Calculated properties

Mn₂STe in Pm | HSE06 | largest spin moment on one atom: 4.277 μB
Co₃Sr₂BaO₆ in P6₃22 | PBE+U | largest spin moment on one atom: 2.510 μB
Cr₂GeO₅ in Cmc2₁ | r²SCAN | largest spin moment on one atom: 2.920 μB
NiMgK₂F₆ in Fm3̄m, at a pressure of 5 GPa | AM05 | largest spin moment on one atom: 1.681 μB
Fe₆TeSe₅ in R3, at a pressure of 4 GPa | r²SCAN | largest spin moment on one atom: 3.146 μB
CrSBr in Pmmn | HSE03 | largest spin moment on one atom: 2.876 μB [measured: ordered moment = 3.09 μB (orthorhombic FeOCl-type, for Cr, 1.8 K, neutron powder diffraction)]
Rh2Co2Pb5 in Fmmm | PBE | largest spin moment on one atom: 0.000 μB
CrAgBaF₆ in P3̄1c | r²SCAN | largest spin moment on one atom: 2.880 μB
VTi₂TaO₈ in Cm | r2SCAN+rVV10 | largest spin moment on one atom: 1.748 μB
TiF₂ in Fm3̄m | LDA | largest spin moment on one atom: 1.758 μB
Tl3FeF6 in Fm-3m | PBE+U | largest spin moment on one atom: 4.400 μB
VSe in Cmcm, at a pressure of 2 GPa | mBJ | largest spin moment on one atom: 2.253 μB
AlMn₃Li₂O₈ in P2/c | r²SCAN | largest spin moment on one atom: 3.770 μB
double perovskite MoNiBa₂O₆ in Fm3̄m | PBE | largest spin moment on one atom: 1.569 μB [measured: ordered moment = 2.04 μB (for Ni, by neutron diffraction, on a powder)]
Cr₂MnO₄ in Fd3̄m | rSCAN | largest spin moment on one atom: 4.354 μB
Mn₄O₃S₃ in R32, -1.5% equibiaxial strain in (0001) | r²SCAN | largest spin moment on one atom: 4.186 μB
CdCo₄Mn₃O₁₂ in Im3̄ | PBE+U | largest spin moment on one atom: 3.940 μB
GaMo₄Te₈ in F4̄3m | PBE | largest spin moment on one atom: 0.190 μB
BaMnO3 in R3m, +4.5% biaxial strain in the (0001) plane | HSE06 | largest spin moment on one atom: 2.986 μB [measured: unstrained BaMnO3 (P63/mmc): ordered moment = 1.31 μB (for Mn, 1.7 K, neutron powder diffraction)]
NiAuNa₄O₅ in Cmcm | r²SCAN | largest spin moment on one atom: 1.880 μB
NiI₂ in C2/m, -1.6% uniaxial deformation along [100] | PBE | largest spin moment on one atom: 1.270 μB [measured: unstrained NiI2 (C2/m): ordered moment = 1.6 μB (for Ni, 4.2 K)]
Ti₂ZrHfS₈ in Pmm2 | PBEsol | largest spin moment on one atom: 0.134 μB
VSe₂ in Pa3̄, at a pressure of 3 GPa | WC | largest spin moment on one atom: 2.168 μB
ReCr₂AgO₈ in I4̄ | PBE+U | largest spin moment on one atom: 3.730 μB